MgZn2O3 (P63mc), at 6 GPa | HSE06@PBE | calculated band gap 3.32 eV; vs lab value: MgZn2O3 (alloy, P63mc): band gap 3.99 eV (film, optical transmission)
lead titanium oxide (R3m) | WC | calculated band gap 2.38 eV